rev-vdW-DF2 run on C1 Si4 Sn1 (No. 156) (remark: doubtful: it includes the strain energy of another functional's geometry) finished: ΔHf = 0.46 eV/atom
DFT-LDA run on Li1 Pd1 Pt3 (No. 10) finished: calculated VBM–CBM gap = 0.00 eV
DFT (PBEsol) run on Ag3 Al5 Cu4 (No. 35) finished: DOS within ~0.4 eV of EF = 0.291 states/eV per atom
DFT-LDA run on 3R-niobium(IV) sulfide (No. 160) finished: elastic tensor component C13 = 14.14 GPa, elastic tensor component C33 = 69.82 GPa, elastic tensor component C44 = 12.66 GPa, Poisson's ratio (Voigt–Reuss–Hill average) = 0.277
r2SCAN meta-GGA run on Cd1 Te2 Zn1 (No. 160), -2.25% biaxial strain in (0001), no Poisson relaxation finished: calculated smallest valence-to-conduction band gap at the same k-point = 1.550 eV
PET-OMat-S (machine-learned potential) run on MnPdCoPt5 (Pmm2) finished: polycrystalline shear modulus in the Voigt-Reuss-Hill approximation = 72.49 GPa, VRH-averaged elastic modulus E = 191.2 GPa, Poisson's ratio (Voigt–Reuss–Hill average) = 0.319, polycrystalline P-wave velocity = 4.035 km s⁻¹, polycrystalline transverse sound velocity = 2.080 km s⁻¹, elastic Debye temperature θD = 282.3 K
DFT (PBE) run on chromium(III) vanadate (CrVO₄) (No. 65), Cmmm starting structure finished: calculated VBM–CBM gap = 0.00 eV; vs expt.: CrVO4 (Cmcm): optical gap = 2.62 eV (from a Tauc plot for direct transitions, at room temperature, by optical absorption, on a pressed polycrystalline pellet)
MACE-MPA-0 (machine-learned potential) run on MgAg4Sn (F-43m) finished: polycrystalline shear modulus in the Voigt-Reuss-Hill approximation = 18.22 GPa, VRH-averaged elastic modulus E = 49.79 GPa, elastic tensor component C11 = 76.87 GPa, elastic tensor component C12 = 54.42 GPa, elastic tensor component C44 = 25.22 GPa
PBEsol+D3(BJ) run on rock-salt CaSe (Fm-3m) finished: mean atomic volume = 24.5 Å³/atom
DFT (PBE) run on C1 N7 Nb8 (No. 164) finished: a-axis lattice constant = 5.994 Å, lattice constant c = 5.533 Å, calculated density = 8.230 g/cc, mean nearest-neighbor separation = 2.209 Å, smallest first-neighbour distance of niobium = 2.206 Å, maximum distance from Nb to its first-shell neighbors = 2.223 Å
MACE-MPA-0 (machine-learned potential) run on Ca1 Ni2 P2 (No. 139) finished: mean atomic volume = 14.3 Å³/atom
DFT (PBE) run on Cd1 Li2 O4 Si1 (No. 20), under uniaxial strain of +1.5% in the [001] direction, other dimensions fixed finished: calculated smallest valence-to-conduction band gap at the same k-point = 2.886 eV